First-principles data

Al3Co2F15 (P2) was studied in r2SCAN+U, where its largest atomic moment equals 3.12 μB, its magnetisation equals 0.00 T and its lead of parallel spins over the best other order equals -142 meV per magnetic atom.
Mn2NiBe (Pmma) was studied in r2SCAN+rVV10, where its largest atomic moment equals 3.47 μB, its magnetisation equals 0.00 T, its size of the spin polarisation at Fermi level equals 0.0 % and its lead of parallel spins over the best other order equals -123 meV per magnetic atom.
V4O11P2 (P-1) was studied in DFT-r2SCAN, where its largest atomic moment equals 1.53 μB, its magnetisation equals 0.00 T and its lead of parallel spins over the best other order equals -2 meV per magnetic atom.
Mn2Li6O5 (C2) was studied in DFT-r2SCAN, where its largest atomic moment equals 3.75 μB, its magnetisation equals 0.00 T and its lead of parallel spins over the best other order equals -230 meV per magnetic atom.
TcEuH8 (I4mm) was studied in DFT-r2SCAN, where its largest atomic moment equals 6.55 μB, its magnetisation equals 0.79 T, its size of the spin polarisation at Fermi level equals 100 % and its lead of parallel spins over the best other order equals 39 meV per magnetic atom.
hexagonal perovskite VBaS3 was studied in DFT-r2SCAN, where its largest atomic moment equals 1.13 μB and its lead of parallel spins over the best other order equals 11 meV per magnetic atom.
TlMn2AuTe4 (Imma) was studied in r2SCAN+rVV10 (remark: the magnetic order is undecided), where its largest atomic moment equals 4.26 μB, its magnetisation equals 0.23 T, its size of the spin polarisation at Fermi level equals 31 % and its lead of parallel spins over the best other order equals -0.4 meV per magnetic atom.
MnNaO2 (C2/m) was studied in r2SCAN+U+rVV10, where its largest atomic moment equals 3.30 μB, its magnetisation equals 0.00 T and its lead of parallel spins over the best other order equals -47 meV per magnetic atom. In the lab, MnNaO2 (P-1) shows an ordered moment of 2.92 μB (for Mn, neutron powder diffraction).
Within r2SCAN+rVV10, OsAlCaO5 (C2/c) is found to have a largest atomic moment of 1.21 μB, a magnetisation of 0.00 T and a lead of parallel spins over the best other order of -216 meV per magnetic atom.
Within DFT-r2SCAN, YCu3Al4O12 (P-1) (remark: the magnetic order is undecided) is found to have a largest atomic moment of 1.03 μB, a magnetisation of 0.13 T and a lead of parallel spins over the best other order of 0.0 meV per magnetic atom.
CrLi2O3 (C2/m) was studied in DFT-r2SCAN, where its largest atomic moment equals 1.64 μB, its magnetisation equals 0.00 T and its lead of parallel spins over the best other order equals -9 meV per magnetic atom.
CrSi2O5 (Imma) was studied in r2SCAN+U, where its largest atomic moment equals 2.95 μB, its magnetisation equals 0.00 T and its lead of parallel spins over the best other order equals -160 meV per magnetic atom.
CuSrSi2O6 (P-1) was studied in DFT-r2SCAN, where its largest atomic moment equals 0.68 μB, its magnetisation equals 0.00 T and its lead of parallel spins over the best other order equals -5 meV per magnetic atom.
Within DFT-PBE, CoFe3P2 (Pmc21) is found to have a largest atomic moment of 1.65 μB, a magnetisation of 0.70 T, a size of the spin polarisation at Fermi level of 19 % and a lead of parallel spins over the best other order of 95 meV per magnetic atom.
Co2NbZrH6 (Amm2) was studied in DFT-r2SCAN, where its largest atomic moment equals 1.07 μB, its magnetisation equals 0.00 T, its size of the spin polarisation at Fermi level equals 0.0 % and its lead of parallel spins over the best other order equals -25 meV per magnetic atom.
Within DFT-r2SCAN, Pt6YbRb2 (R-3m) is found to have a largest atomic moment of 0.55 μB, a magnetisation of 0.09 T, a size of the spin polarisation at Fermi level of 77 % and a lead of parallel spins over the best other order of 141 meV per magnetic atom.
Within r2SCAN+U+rVV10, CsCoO2 (I-42d) is found to have a largest atomic moment of 2.72 μB, a magnetisation of 0.00 T and a lead of parallel spins over the best other order of -302 meV per magnetic atom. Experiment gives CsCoO2 (Cmce) an ordered moment of 2.628 μB (for Co, 300 K, neutron powder diffraction).
anti-Th3P4-type Bi3Gd4 was studied in r2SCAN+rVV10, where its largest atomic moment equals 7.26 μB and its magnetisation equals 1.66 T.
Within DFT-r2SCAN, Ni5V4Sb5 (I-4) is found to have a largest atomic moment of 1.63 μB, a magnetisation of 0.00 T, a size of the spin polarisation at Fermi level of 0.0 % and a lead of parallel spins over the best other order of -4 meV per magnetic atom.
Within DFT-r2SCAN, CeGd2NpO6 (Pm) is found to have a largest atomic moment of 6.83 μB, a magnetisation of 0.70 T and a lead of parallel spins over the best other order of -6 meV per magnetic atom.
Within r2SCAN+rVV10, NiKCl3 (Pm-3m) is found to have a largest atomic moment of 1.50 μB, a magnetisation of 0.00 T and a lead of parallel spins over the best other order of -240 meV per magnetic atom.
MnLi2Ge (F-43m) was studied in DFT-r2SCAN, where its largest atomic moment equals 4.03 μB, its magnetisation equals 0.00 T and its lead of parallel spins over the best other order equals -79 meV per magnetic atom.
Within r2SCAN+U, KCr3(SO4)2(OH)6 (R-3m) is found to have a largest atomic moment of 2.43 μB. In experiments on it, the ordered moment is 1.1 μB (jarosite, for Cr).
NbCu2YSr2O8 (P4/mmm) was studied in DFT-r2SCAN, where its largest atomic moment equals 0.51 μB, its magnetisation equals 0.00 T and its lead of parallel spins over the best other order equals -66 meV per magnetic atom.
Within DFT-r2SCAN, K4TiRuO6 (Amm2) is found to have a largest atomic moment of 0.93 μB, a magnetisation of 0.00 T and a lead of parallel spins over the best other order of -13 meV per magnetic atom.
Within r2SCAN+U+rVV10, ReVCl6 (P-1) is found to have a largest atomic moment of 2.29 μB, a magnetisation of 0.00 T and a lead of parallel spins over the best other order of -183.7 meV per magnetic atom.
Within DFT-r2SCAN, Cr3KO8 (P-3m1) is found to have a largest atomic moment of 2.19 μB, a magnetisation of 0.00 T and a lead of parallel spins over the best other order of -19 meV per magnetic atom.
Within r2SCAN+U, HeCoF3 (P-6) is found to have a largest atomic moment of 3.12 μB, a magnetisation of 0.00 T and a lead of parallel spins over the best other order of -149 meV per magnetic atom.
Fe3SbAs2O12 (P2/c) was studied in r2SCAN+U, where its largest atomic moment equals 4.01 μB, its magnetisation equals 0.00 T and its lead of parallel spins over the best other order equals -21 meV per magnetic atom.
LaCoAlCmO6 (P21) was studied in r2SCAN+U, where its largest atomic moment equals 6.43 μB, its magnetisation equals 0.00 T and its lead of parallel spins over the best other order equals -6 meV per magnetic atom.
Mn2NiF6 (P-421m) was studied in DFT-PBEsol, where its largest atomic moment equals 4.10 μB, its magnetisation equals 0.00 T and its lead of parallel spins over the best other order equals -65 meV per magnetic atom.
Within r2SCAN+U+rVV10, Mn2BaO4 (P21/c) is found to have a largest atomic moment of 3.22 μB, a magnetisation of 0.00 T and a lead of parallel spins over the best other order of -84 meV per magnetic atom.